First-principles data

Calculations on YScWO$_{6}$ (P$\bar{3}$1c, #163) with DFT (r2SCAN) yield a static dielectric constant of 28.2.

Calculations on YMoO$_{4}$ (C2/c, #15) with PBEsol+U yield a static dielectric constant of 20.1.

Calculations on β-Gd$_{2}$B$_{4}$O$_{9}$ with r²SCAN and HSE06 yield a static dielectric constant of 11.2.

Calculations on BaTe$_{4}$O$_{9}$ (C2/c, #15) with DFT (r2SCAN) yield a static dielectric constant of 18.0. Measurements on BaTe4O9 (monoclinic) find a static permittivity of 17.5 (ceramic, microwave frequency).

Calculations on CrZr$_{6}$I$_{12}$ (R$\bar{3}$, #148) with r²SCAN and r²SCAN+rVV10 yield a static dielectric constant of 9.1.

Calculations on CoPS (Pca21) with DFT (r2SCAN) yield a static dielectric constant of 20.3.

With r²SCAN+U and HSE06, we obtain for SrMnIrO$_{6}$ (P312, #149) a static dielectric constant of 15.0.

With DFT (r2SCAN), we obtain for Zn2SiO4-V (Imma) a static dielectric constant of 11.7. In experiments on Zn2SiO4 (R-3), the static permittivity is 6.6 (polycrystal, millimetre-wave dielectric measurement).

Calculations on KNdSiS$_{4}$ (P2$_{1}$, #4) with r²SCAN and r²SCAN+rVV10 yield a static dielectric constant of 9.3.

With DFT (r2SCAN), we obtain for BP (boron phosphide) (R$\bar{3}$m, #166) a static dielectric constant of 9.5. When BP (phase not stated) is measured, the static permittivity is 11 (zero frequency).

Calculations on Sr$_{2}$CuO$_{2}$F$_{2}$ (I4/mmm, #139) with PBEsol+U yield a static dielectric constant of 12.2.

Calculations on InSbTe3 (R3m) with r²SCAN and r²SCAN+rVV10 yield a static dielectric constant of 71.5.

With r²SCAN+U and HSE06, we obtain for MnIn(BO$_{3}$)$_{2}$ (P$\bar{1}$, #2) a static dielectric constant of 9.6.

Calculations on LiSr$_{3}$RuO$_{6}$ (R$\bar{3}$c, #167) with r²SCAN and HSE06 yield a static dielectric constant of 15.5.

Calculations on Ba4CoRe2O12 (R-3m) with r²SCAN+U and HSE06 yield a static dielectric constant of 22.0.

With r²SCAN and r²SCAN+rVV10, we obtain for BaTeS$_{3}$ (Pnma, #62) a static dielectric constant of 13.2.

With r²SCAN+U and HSE06, we obtain for LaTiSiO$_{5}$ (C2/c, #15) a static dielectric constant of 17.7.

Calculations on pseudobrookite Sc$_{2}$TiO$_{5}$ with DFT (r2SCAN) yield a static dielectric constant of 21.4.

Calculations on Sr$_{2}$Pt$_{3}$O$_{8}$ (R$\bar{3}$m, #166) with DFT (r2SCAN) yield a static dielectric constant of 8.8.

With DFT (r2SCAN), we obtain for Zn$_{2}$Ge$_{3}$O$_{8}$ (C2/m, #12) a static dielectric constant of 11.1.

With r²SCAN and HSE06, we obtain for pyrochlore gadolinium pyrogermanate a static dielectric constant of 17.5.

Calculations on PO$_{2}$F (phosphenic fluoride) (P2$_{1}$2$_{1}$2$_{1}$, #19) with r²SCAN and r²SCAN+rVV10 yield a static dielectric constant of 4.5.

Calculations on Ba$_{2}$NdRuO$_{6}$ (C2/m, #12) with r²SCAN and HSE06 yield a static dielectric constant of 27.5.

Calculations on Na$_{3}$WO$_{4}$Cl (P4/nmm, #129) with DFT (r2SCAN) yield a static dielectric constant of 5.7.

Calculations on Be4TeO7 (F-43m) with DFT (r2SCAN) yield a static dielectric constant of 7.1.

With r²SCAN and HSE06, we obtain for LiSr$_{2}$CoN$_{2}$ (P4$_{2}$/mnm, #136) a static dielectric constant of 15.2.

With DFT (r2SCAN), we obtain for Lu(SeO$_{3}$)F (P2$_{1}$/m, #11) a static dielectric constant of 7.7.

Calculations on BeGeN$_{2}$ (I$\bar{4}$2d, #122) with DFT (r2SCAN) yield a static dielectric constant of 9.1.

Calculations on SrTiN$_{2}$ (P4/nmm, #129) with DFT (r2SCAN) yield a static dielectric constant of 25.1.

With r²SCAN and HSE06, we obtain for AgPt(SO$_{4}$)$_{2}$ (C2/m, #12) a static dielectric constant of 7.6.

With r²SCAN and r²SCAN+rVV10, we obtain for Ba$_{2}$ScGaS$_{5}$ (Cmc2$_{1}$, #36) a static dielectric constant of 12.7.

With r²SCAN+U and HSE06, we obtain for AgFeP2O7 (P21/c) a static dielectric constant of 9.9.